Simulation summary

* YScN2 [P3m1]: PBE θ_D^el 451.6 K
* HfWC2 [P4/mmm], on the lattice of HfNbC2: PBE θ_D^el 518.9 K
* Ba2FeNbO6 [Fm-3m]: MACE-MPA-0 (machine-learned potential) θ_D^el 457.6 K
* full-Heusler Co2MnGe: r2SCAN θ_D^el 513.6 K
* barium zirconium selenide [Pnma]: r2SCAN θ_D^el 237.4 K
* TlAgSe2 [I-42d]: PET-OMat-S (machine-learned potential) θ_D^el 149.7 K
* ZrGe4SiN8 [R3m]: PBEsol θ_D^el 662.8 K
* In3GaSb4 [Cm]: PET-OMat-S (machine-learned potential) θ_D^el 186.4 K
* wurtzite magnesium oxide [P63mc], lattice fixed to that of ZnO: PBEsol θ_D^el 609.8 K [experiment: unstrained MgO (Fm-3m): Debye temperature = 946 K (calorimetric, low-temperature limit)]
* zinc metastannate [R32], initial space group R32: PBEsol θ_D^el 429.7 K
* AlGaIn2O6 [R3]: PBE θ_D^el 525.0 K
* WRh [P4/mmm]: PBE θ_D^el 421.7 K
* anatase hafnium oxide [I41/amd]: MACE-MPA-0 (machine-learned potential) θ_D^el 327.1 K [experiment: HfO2 (P21/c): Debye temperature = 484 K (polycrystal, from elastic constants, from sonic-resonance elastic moduli)]
* GeSi3 [R-3m]: PBEsol θ_D^el 517.4 K
* Sn3C2Ge [Cmc21]: PET-MAD-S 1.6 (machine-learned potential) θ_D^el 351.2 K
* AlGa3N4 [P3m1]: PBE θ_D^el 663.0 K
* Pb2ZrHfO6 [Cm]: PBE θ_D^el 345.0 K
* SnSi2O6 [C2]: PBEsol θ_D^el 340.6 K
* B1 gallium phosphide: PET-OMAD-S (machine-learned potential) θ_D^el 323.5 K [experiment: GaP (zincblende, F-43m): Debye temperature = 456 K]
* Al2YLaO6 [P-3m1]: PBEsol θ_D^el 512.1 K
* lithium niobate [Cmcm]: PET-OMAD-S (machine-learned potential) θ_D^el 374.6 K [experiment: LiNbO3 (R3c): Debye temperature = 583 K (4 to 10 K, calorimetric, niobium-rich crystal, heat capacity)]
* B2 iron rhodium: r2SCAN θ_D^el 417.4 K
* nickel: revPBE θ_D^el 471.4 K [experiment: Debye temperature = 375 K (coarse-grained)]
* Cs2HgS2O6 [R-3m]: BLYP θ_D^el 190.4 K
* TiZrN2 [P4/mmm]: PBEsol θ_D^el 781.9 K
* wurtzite gallium arsenide [P63mc]: LDA θ_D^el 335.1 K [experiment: GaAs (F-43m): Debye temperature = 350 K]
* AlB2-type niobium diboride [P6/mmm]: PBE θ_D^el 859.4 K [experiment: Debye temperature = 720 K (300 K)]
* bcc iron [Im-3m]: AM05 θ_D^el 511.8 K [experiment: Debye temperature = 453 K (calorimetric, fitted to heat capacity curve)]
* GaSc3N4 [C2/m]: r2SCAN θ_D^el 780.7 K
* Al3GaSb4 [Amm2]: PET-OMat-S (machine-learned potential) θ_D^el 271.4 K
* NbTaC2 [P4/mmm]: PBE θ_D^el 627.0 K
* rubidium fluoride [P63/mmc]: MACE-MPA-0 (machine-learned potential) θ_D^el 142.2 K [experiment: RbF (NaCl structure, Fm-3m): Debye temperature = 216 K (298 K, from Debye-Waller factors, X-ray/neutron diffraction or Mossbauer)]